Simulation summary

Compound & Symmetry & Case & Functional & Remark & Result & experimental value \\
\hline
Cu7Co & I4/mmm & - & PET-OMat-S (machine-learned potential) & - & shear modulus (Hill average) 53.03 GPa; Young's modulus (Hill average) 142.0 GPa; highest zone-centre vibration of the computed cell 260.1 cm⁻¹; Poisson's ratio (Hill average) 0.339; longitudinal speed of sound in a polycrystal 4.929 km/s; transverse speed of sound in a polycrystal 2.432 km/s & - \\
ordered CuGaSe0.5Te1.5 & #1 & - & r2SCAN meta-GGA & - & lattice constant a 5.925 Å; lattice constant b 5.935 Å; lattice constant c 7.214 Å; density 5.838 g/cm³; mean distance to the nearest neighbour 2.490 Å & - \\
ZrGa2-type TiAl2 & - & (100) biaxial strain, ε∥ = +2.25%, ε⊥ = 0 & HSE06 hybrid DFT & - & calculated band gap 0.00 eV & - \\
C12H11Cl3CoN6 & #2 & under an applied pressure of 2 GPa & r²SCAN+D3(BJ) & without LO-TO splitting & highest zone-center phonon frequency 3363 cm⁻¹ & - \\
TiCo2Sn & #123 & +1% isotropic strain within the (001) plane & mBEEF & - & density of states within about 0.2 eV of the Fermi level 0.233 states/eV per atom; mean Fermi velocity 5.065 10⁵ m/s; spin polarisation near the Fermi level 52.12 %; largest spin moment on one atom 1.311 μB & unstrained TiCo2Sn (Fm-3m): ordered moment = 1.03 μB (for Co, Moment per Co) \\
CdS & #156 & - & PET-OMat-S+D3(BJ) (machine-learned potential) & - & formation energy -0.68 eV per atom & CdS (α, wurtzite, P63mc): formation enthalpy = -34.5 kcal/mol (298 K) \\
GeS3 & #11 & - & HSE06 hybrid DFT & doubtful & calculated smallest direct gap 0.571 eV & - \\
C4OS5 & #7 & under an applied pressure of 4 GPa & HSE12s & - & mean electron effective mass 1.30 electron masses & - \\
Na6CrS4 & P63mc & spins alternating (0001) planes & DFT (PBEsol) & - & density of states within about 0.4 eV of the Fermi level 0.377 states/eV per atom; largest spin moment on one atom 3.033 μB; energy relative to the ferromagnetic start 40.47 meV per Cr atom & - \\
WCo & #221 & - & EAM (force field) & not the ground state & bulk modulus 261 GPa & - \\
Sc2CrIr9 & #123 & - & PET-OMat-S (machine-learned potential) & - & formation energy -0.49 eV per atom & - \\
Ta3Sb2 & R-3m & - & r2SCAN meta-GGA & - & density of states within about 0.2 eV of the Fermi level 0.549 states/eV per atom & - \\
FeAl2B2 & #127 & - & optB86b-vdW & - & volume 9.6 Å³ per atom & - \\
Mn5Ga & #65 & (001) biaxial strain, ε∥ = +1%, ε⊥ = 0 & PBEsol+DMFT & - & largest lasting moment of a d shell in the paramagnet 2.879 μB; largest instantaneous moment of a d shell 3.198 μB & - \\
YPd2Ge2 & #139 & - & r2SCAN meta-GGA & - & lattice constant a 4.244 Å; lattice constant c 10.12 Å; density 8.147 g/cm³; mean distance to the nearest neighbour 2.616 Å & - \\
HgHfN2 & #156 & - & r²SCAN+D3(BJ)-ATM & without LO-TO splitting & highest zone-center phonon frequency 672 cm⁻¹ & - \\
Al6BSb7 & #160 & - & HSE06 hybrid DFT & doubtful & calculated smallest direct gap 0.208 eV & - \\
NbF5 & #85 & under an applied pressure of 6 GPa & HSE06+D3 & doubtful & hole mass (harmonic mean over directions) 5.143 m_e & - \\
C6H18SSi2 & C2/c & at 4 GPa & rVV10 & - & calculated band gap 4.91 eV & - \\
CoNi2Pd & #123 & +1% isotropic strain within the (001) plane & WC & - & net magnetic moment 0.85 μB per atom & - \\
Fe5Ge & #164 & -0.5% isotropic strain within the (11-20) plane & PBEsol+DMFT & - & largest lasting moment of a d shell in the paramagnet 2.249 μB; largest instantaneous moment of a d shell 2.555 μB & - \\
In6AlSb6As & #160 & under an applied pressure of 2 GPa & r2SCAN meta-GGA & - & volume 32.1 Å³ per atom & - \\
Sr2HfAsO6 & #14 & - & r2SCAN meta-GGA & - & density 6.756 g/cm³; mean distance to the nearest neighbour 2.111 Å; lattice constant a 5.685 Å; lattice constant b 5.667 Å; lattice constant c 9.813 Å; β of the conventional cell 125.3 ° & - \\
Ga2AlN2P & Imm2 & -0.5% biaxial strain in the (010) plane & r2SCAN meta-GGA & - & lattice constant a 3.379 Å; lattice constant b 10.16 Å; lattice constant c 4.769 Å; density 4.572 g/cm³; mean distance to the nearest neighbour 1.987 Å; shortest distance from Ga to its first shell of neighbours 1.966 Å & - \\